{"formula": "SiGe", "sg": "P3m1", "case": "+1.5% equibiaxial strain in (0001)", "xc": "WC", "theoretical band gap [eV]": 0.40, "measured": "Si0.5Ge0.5 (alloy, amorphous): optical gap 1.45 eV (film, hydrogenated a-Si,Ge:H, about 50 at.% Ge, glow discharge, Tauc plot)"}
{"formula": "elpasolite YLiCs2Cl6", "sg": "Fm-3m", "case": "uniaxial strain ∥ [001]: -2.4%", "xc": "DFT (PBE)", "theoretical band gap [eV]": 4.92, "measured": "unstrained YLiCs2Cl6 (Fm-3m): band gap 7.5 eV (estimate from optical spectroscopy)"}
{"formula": "Al3InN4", "sg": "Cm", "case": "+1.5% uniaxial strain along [010]", "xc": "HSE06@PBE", "theoretical band gap [eV]": 3.55}
{"formula": "cubic PbHfO3", "sg": "Pm-3m", "xc": "HSEsol", "theoretical band gap [eV]": 3.45, "measured": "PbHfO3 (perovskite, Pbam): band gap 3.4 eV (optical measurement)"}
{"formula": "BiSb3Se3Te3", "sg": "Cm", "xc": "optB88-vdW", "theoretical band gap [eV]": 0.24}
{"formula": "CdHgZnSe3 (cadmium mercury zinc selenide)", "sg": "C2221", "xc": "DFT (PBEsol)", "remark": "doubtful: the gap is so narrow that the bands may be crossed or inverted", "theoretical band gap [eV]": 0.07}
{"formula": "Ni2Pd2SiGe3", "sg": "Pm", "xc": "DFT (PBEsol)", "theoretical band gap [eV]": 0.00}
{"formula": "Pb3ZrTi2O9 (lead zirconium titanium oxide)", "sg": "Pmm2", "xc": "HSE06 hybrid DFT", "theoretical band gap [eV]": 3.36}
{"formula": "Sc3CoC4 (scandium cobalt carbide)", "sg": "Immm", "case": "uniaxial strain ∥ [100]: -3%", "xc": "DFT-LDA", "theoretical band gap [eV]": 0.00, "measured": "unstrained Sc3CoC4 (Immm): band gap 0 eV (a metal, no gap)"}
{"formula": "defect chalcopyrite Ga2HgSe4", "case": "uniaxial strain ∥ [001]: +1.5%", "xc": "GW (G0W0@PBE)", "theoretical band gap [eV]": 1.79, "measured": "unstrained Ga2HgSe4 (I-4): band gap 1.95 eV"}
{"formula": "Nb2AsP", "sg": "Imm2", "case": "uniaxial ε_[100] = +1%, ε_⊥ = 0", "xc": "TPSS", "theoretical band gap [eV]": 0.00}
{"formula": "C15 Co2Ta", "case": "same cell size and shape as ZrCo2", "xc": "revTPSS", "theoretical band gap [eV]": 0.00}